Calculated properties

## CoPtNi2 (P2/m)
WC results
theoretical bandgap energy: 0.0 eV

## Mn1 P1 S3 (C2/m), +2.25% strain along [010], no Poisson relaxation
rev-vdW-DF2 results
magnetization M: 0.0 μB per atom

## Mg4As2Te (P4/mmm)
PBE+D4 results
remark: doubtful: it includes the strain energy of another functional's geometry
ΔHf: -0.3 eV per atom

## WNb2VO8 (Pm)
DFT-PBEsol results
cell volume per atom: 11 Å3/atom

## indium gallium aluminum phosphide (InGa2AlP4) (Pm), +2% strain along [001], no Poisson relaxation
DFT (LDA) results
directional harmonic mean hole mass ⟨1/mh*⟩⁻¹: 0.226 mₑ

## lead lanthanum niobium oxide (Pb2LaNbO6) (C2/m), (010) in-plane biaxial strain of +1%, no out-of-plane cell relaxation
MACE-MPA-0 (machine-learned potential) results
total energy per atom referenced to zero strain: 2.093 meV per atom
mean in-plane stress (negative in compression): 2.034 GPa

## CdZnBr2I2 (Pmm2)
PBE+D3(BJ)+SOC results
remark: doubtful
directional harmonic mean hole mass ⟨1/mh*⟩⁻¹: 0.604 mₑ

## Br1 Cl1 Ti1 (Imma)
LDA+U results
remark: doubtful: it includes the strain energy of another functional's geometry
relative energy vs. P4/nmm ordering: -2.382 meV per atom

## platinum beryllium silicide (Pt2BeSi) (Fm-3m), in the unit cell of Pt2BeGa
DFT-PBEsol results
electronic density of states near the Fermi level (within about 0.2 eV): 0.456 states/eV per atom
⟨vF⟩: 7.202 10⁵ m/s

## CdPdO2 (P4/mmm)
DFT-PBEsol results
softest optical mode frequency at q = 0 (negative if unstable): -203.4 cm-1

## copper aluminum gallium oxide (Cu2AlGaO4) (P-3m1), -1% biaxial strain parallel to (0001)
TPSS results
total energy per atom referenced to zero strain: 2.604 meV per atom
mean in-plane stress (negative in compression): -3.241 GPa

## cadmium zinc selenide (CdZn2Se3) (P3m1)
Stillinger-Weber (force field) results
cell volume per atom: 24 Å3/atom

## ordered In0.5Ga0.5S (R3m), (0001) in-plane biaxial strain of +2%, no out-of-plane cell relaxation
DFT (LDA) results
electron effective mass: 0.12 mₑ

## cadmium zinc tungsten oxide (CdZnW2O8) (P2)
HSE06@PBE results
theoretical minimum vertical band gap: 4.779 eV

## ordered Ge0.25Si0.75O2 (C2/m), +1% biaxial strain parallel to (100)
GLLB-SC results
theoretical bandgap energy: 6.2 eV

## CuPt-ordered GaP0.5As0.5 (R3m), under uniaxial strain of +0.8% in the [0001] direction
DFT-PBE results
remark: without LO-TO splitting
highest phonon wavenumber at q = 0 (without LO–TO splitting): 332 cm-1

## Bi2 Cl8 Hg3 S2 (C2/m)
PBE+D3(BJ) results
cell volume per atom: 27 Å3/atom
measured: volume 26.40 Å³/atom (293 K, diffraction)

## Al1 B5 P6 (P-6m2)
PBE+D3(BJ) results
cell volume per atom: 17 Å3/atom

## intermetallic FeIr3Sn4 (R3)
PET-OMat-S (machine-learned potential) results
remark: not the ground state
modulus of rigidity (Hill average): 46.61 GPa
E_VRH: 127.0 GPa
stiffness matrix element C11: 221.2 GPa
stiffness matrix element C12: 118.9 GPa
stiffness matrix element C13: 127.9 GPa
stiffness matrix element C33: 192.3 GPa

## Hg6 S5 Te1 (P3m1)
PET-OMat-S (machine-learned potential) results
remark: without LO-TO splitting
highest phonon wavenumber at q = 0 (without LO–TO splitting): 267 cm-1

## tungsten vanadium silicide (W3VSi8) (P2/m)
MS2 results
electronic density of states near the Fermi level (within about 0.4 eV): 0.239 states/eV per atom

## tantalum molybdenum nitride (TaMoN2) (P3m1)
PET-OMAD-S (machine-learned potential) results
stiffness matrix element C44: 229.4 GPa
polycrystalline Poisson's ratio ν (Hill average): 0.241
polycrystalline longitudinal sound velocity: 7.009 km s⁻¹
polycrystalline shear wave velocity: 4.093 km s⁻¹
ΘD (elastic): 622.8 K

## AlCl3, sheet
DFT-PBEsol results
remark: without LO-TO splitting
highest phonon wavenumber at q = 0 (without LO–TO splitting): 490 cm-1

## Rb2SnAs2 (Ibam)
DFT-r2SCAN results
electron effective mass: 0.19 mₑ

## lithium gallium chloride (LiGaCl4), ultrathin sheet
DFT-HSE06 results
theoretical minimum vertical band gap: 4.816 eV

## tantalum iron boride (TaFeB) (P-62m)
DFT-PBEsol results
crystallographic density Dx: 12.85 g/cm³
average nearest-neighbour interatomic distance: 2.252 Å
a-axis lattice constant: 5.909 Å
c-axis length: 3.176 Å
⟨d⟩ from the Ta site to its 11 NNs: 2.524 Å
measured: a = 5.984, c = 3.195 Å (ZrNiAl type, X-ray diffraction)

## ZrZn2Ge (P4/mmm)
DFT-r2SCAN results
electronic density of states near the Fermi level (within about 0.2 eV): 0.277 states/eV per atom
⟨vF⟩: 8.124 10⁵ m/s

## titanium silicide (TiSi) (Cmmm), (010) in-plane biaxial strain of +4.5%, no out-of-plane cell relaxation
RPBE results
softest optical mode frequency at q = 0 (negative if unstable): 103.8 cm-1

## RuIrNiSi6 (I4mm), at 4.5 GPa
LAK results
electronic density of states near the Fermi level (within about 0.2 eV): 0.378 states/eV per atom

## PdIn2 (Immm)
DFT (LDA) results
electronic density of states near the Fermi level (within about 0.2 eV): 0.222 states/eV per atom
⟨vF⟩: 11.67 10⁵ m/s

## titanium niobium nitride (TiNbN2) (P4/mmm), under uniaxial strain of +1% in the [110] direction
rev-vdW-DF2 results
theoretical bandgap energy: 0.0 eV

## intermetallic KCo2Zn9 (P6/mmm)
LAK results
theoretical bandgap energy: 0.0 eV